First-principles data

formula	space group	case	theory	remark	result	observed
orthorhombic Al3Co	Immm	-	DFT (r2SCAN)	-	ΔHf -0.25 eV per atom	Al3Co (phase not stated): formation enthalpy -36.4 kcal/mol, or -0.395 eV/atom (298 K)
BaPd2P2	C2/m	at 3 GPa	PET-OMat-S (machine-learned potential)	-	V/N 19.1 Å³ per atom	-
tetragonal Ag2Cu5	I4/mmm	input structure in space group I4/mmm	SevenNet-l3i5 (machine-learned potential)	-	lowest optical phonon frequency at Γ (imaginary shown as negative) 69.62 1/cm	-
tetragonal HfPd2In	P4/mmm	-	MS-B86bl	-	V/N 18.0 Å³ per atom	-
orthorhombic MnRhNiAl	Pmmm	-	DFT (PBEsol)	-	V/N 12.6 Å³ per atom	-
monoclinic VPt4	C2/m	-	rMS-RPBEl	-	electronic DOS in a window of about ±0.4 eV centered on the Fermi energy 1.102 states/eV per atom	-
orthorhombic Ba3BiAs4	Immm	-	SevenNet-l3i5 (machine-learned potential)	-	bulk modulus B0 35 GPa	-
trigonal W2VTe4Se2	P3m1	-	rVV10	-	magnetic moment per atom 0.11 μB per atom	-
cubic UCoSb	F-43m	-	DFT (PBEsol)	-	ΔHf -0.23 eV per atom	-
tetragonal PdHgIn4	P4/mmm	-	vdW-DF3-opt2	-	electronic DOS in a window of about ±0.2 eV centered on the Fermi energy 0.378 states/eV per atom	-
tetragonal ZrV2WN2	P4mm	-	hybrid DFT (HSE06)	-	theoretical VBM–CBM gap 0.00 eV	-
HfTiO4	P-421m	+1% biaxial strain in the (001) plane, other dimensions held	PET-OMat-S (machine-learned potential)	-	energy relative to the unstrained structure 2.948 meV atom⁻¹; average of the two in-plane principal stresses (tension taken as positive) 3.935 GPa	-
NaGaS2	I-42d	-	DFT-LDA	-	theoretical VBM–CBM gap 2.54 eV	-
monoclinic C14H12F4I2N2	P21/c	-	GW (G₀W₀@r2SCAN)	-	theoretical min. direct gap 5.911 eV	-
trigonal UBi2O6	P-3m1	biaxial ε∥ = +0.5%, (0001) plane	DFT (r2SCAN)	without LO-TO splitting	highest phonon wavenumber at q = 0 (without LO–TO splitting) 642 1/cm	-
hexagonal chromium titanium aluminium carbide (TiCr2AlC2)	P63/mmc	-	PBEsol+SOC	-	magnetic moment per atom 0.24 μB per atom	-
orthorhombic Sn5STe4	Imm2	biaxial ε∥ = -1.5%, (100) plane	N12	doubtful: the gap is so narrow that the bands may be crossed or inverted	theoretical VBM–CBM gap 0.04 eV	-
CPb3	Pmmn	-	hybrid DFT (HSE06)	-	electronic DOS in a window of about ±0.2 eV centered on the Fermi energy 0.383 states/eV per atom	-
rhombohedral In6WO12	R-3	biaxial ε∥ = +0.8%, (10-10) plane	DFT (r2SCAN)	-	energy relative to the unstrained structure 1.100 meV atom⁻¹; average of the two in-plane principal stresses (tension taken as positive) 2.003 GPa	-
rhombohedral Nb3Mo3PbGe	R3	-	r2SCAN+rVV10	-	electronic DOS in a window of about ±0.2 eV centered on the Fermi energy 0.417 states/eV per atom	-
tetragonal BaSrMg2Si2	P4mm	-	BEEF-vdW	-	V/N 27.2 Å³ per atom	-
tetragonal SrNi2SiGe	I4mm	-	DFT (r2SCAN)	-	theoretical VBM–CBM gap 0.00 eV	-
Se	Pm-3m	-	MACE-MPA-0 (machine-learned potential)	-	V/N 23.5 Å³ per atom	Se (P21/c): volume 30.13 Å³/atom (diffraction)
rhombohedral Ga3AlN3P	R3m	-	HSE12	-	theoretical VBM–CBM gap 1.21 eV	-